Simulation summary

[DFT-r2SCAN] Sc5SbTe4 (R-3m): formation energy = -1.31 eV/atom
[HSEsol] tetragonal ordered CdSn0.5Ge0.5P2 (No. 82): formation energy = -0.14 eV/atom
[r²SCAN+rVV10] monoclinic HgAg2GeTe3S (No. 8): formation energy = -0.12 eV/atom
[HSE06+D3] rhombohedral lead metastannate (PbSnO3) (No. 148): formation energy = -0.93 eV/atom
[DFT-HSE06] monoclinic Zn2Na3SbO6 (No. 12): formation energy = -1.63 eV/atom
[DFT-r2SCAN] Hf3Zr5N8 (P-3m1): formation energy = -1.97 eV/atom
[DFT-r2SCAN] orthorhombic Lu3Te4 (No. 65): formation energy = -1.50 eV/atom
[r²SCAN+rVV10] monoclinic NaCo2(SeO4)2(OH)·H2O (No. 8): formation energy = -1.13 eV/atom
[DFT-r2SCAN] Zr2P3S (P4mm): formation energy = -1.24 eV/atom
[DFT-r2SCAN] orthorhombic Pt5Cr3 (No. 65): formation energy = -0.40 eV/atom
[DFT-r2SCAN] TmPt7Sn2 (I4/mmm): formation energy = -0.70 eV/atom
[DFT-r2SCAN] orthorhombic Ru2FeTa3 (No. 65): formation energy = -0.30 eV/atom
[r²SCAN+rVV10] orthorhombic Y5Sb4Te (No. 71): formation energy = -1.47 eV/atom
[r²SCANh] BiBO3 (P21/c): formation energy = -1.98 eV/atom
[HSE06+D3] orthorhombic InKSe2 (No. 43): formation energy = -1.03 eV/atom
[r²SCAN+U] inverse spinel nickel ferrite (No. 74): formation energy = -1.60 eV/atom [experiment: NiFe2O4 (trevorite, Fd-3m): formation enthalpy = -1070.5 kJ/mol (298 K)]
[r²SCAN+rVV10] Sc4IrTe (Pnma): formation energy = -0.91 eV/atom
[DFT-r2SCAN] K2NiF4-type K2CoF4 (I4/mmm): formation energy = -2.73 eV/atom
[DFT-r2SCAN] rhombohedral tricalcium tungstate (Ca3WO6) (No. 148): formation energy = -3.08 eV/atom [experiment: Ca3WO6 (P21/c): formation enthalpy = -3.04 eV/atom (298 K, thermochemical tables)]
[DFT-r2SCAN] hexagonal GaCu3 (No. 194): formation energy = -0.11 eV/atom
[DFT-r2SCAN] Li5AlO4 (Pmmn): formation energy = -2.39 eV/atom
[DFT-r2SCAN] tetragonal Nb5Si4 (No. 92): formation energy = -0.65 eV/atom
[DFT-r2SCAN] tetragonal Al2SeS2 (No. 109): formation energy = -1.17 eV/atom
[r²SCAN+rVV10] tetragonal MgBa4 (No. 139): formation energy = -0.03 eV/atom